DFT results

r²SCAN+rVV10 predicts that CsAu [P63/mmc] has an E_form of -0.32 eV/atom.
r2SCAN meta-GGA predicts that BiInS2 [R-3m] has an E_form of -0.40 eV/atom.
r²SCAN+rVV10 gives Pd2Te2I [P-3m1] an E_form of -0.20 eV/atom.
r2SCAN meta-GGA predicts that Ce2MnN3 [Immm] has an E_form of -1.48 eV/atom. In experiments on Ce2MnN3 (Immm), the formation enthalpy is -928 kJ/mol (oxide-melt drop solution calorimetry).
r2SCAN meta-GGA gives PdSiAs [P213] an E_form of -0.17 eV/atom.
DFT (PBE) gives antiperovskite Mn3CuN an E_form of -0.14 eV/atom.
HSE06+D3 predicts that CoSe2Cl2 [P2/m] has an E_form of -0.50 eV/atom.
r²SCAN+rVV10 predicts that ordered LaI0.5Br0.5 [P-6m2] has an E_form of -1.44 eV/atom.